First-principles data

KBe2(BO3)F2 (R32, #155) by r2SCAN+rVV10 -> bulk modulus B 55 GPa [expt.: bulk modulus = 32 GPa (synchrotron powder XRD to 9.7 GPa)]
NbMo2N2 (P63/mmc, #194), without spin polarization by r2SCAN meta-GGA -> bulk modulus B 324 GPa
C11b Cr2Al (I4/mmm, #139), without spin polarization by r2SCAN meta-GGA -> bulk modulus B 200 GPa
Co3Al2Si2 (Cmmm, #65) by r2SCAN meta-GGA -> bulk modulus B 192 GPa
PbFCl-type ZrOS by DFT (PBE) -> bulk modulus B 168 GPa
Ce2ZrO6 (P21/m, #11) by r2SCAN meta-GGA -> bulk modulus B 169 GPa
Tl3TmTe6 (C2/m, #12) by r2SCAN+rVV10 -> bulk modulus B 32 GPa
LiBa4W2N7 (P2/c, #13) by r2SCAN+rVV10 -> bulk modulus B 75 GPa
LiIn (P63/mmc) by r2SCAN meta-GGA -> bulk modulus B 35 GPa [expt.: LiIn (NaTl type, Fd-3m): bulk modulus = 39 GPa]
VS (Pnma, #62) by DFT (PBE) -> bulk modulus B 147 GPa
LaAu2Sn (R-3m) by r2SCAN meta-GGA -> bulk modulus B 83 GPa
Li3ScO3 (P-31m, #162) by r2SCAN meta-GGA -> bulk modulus B 107 GPa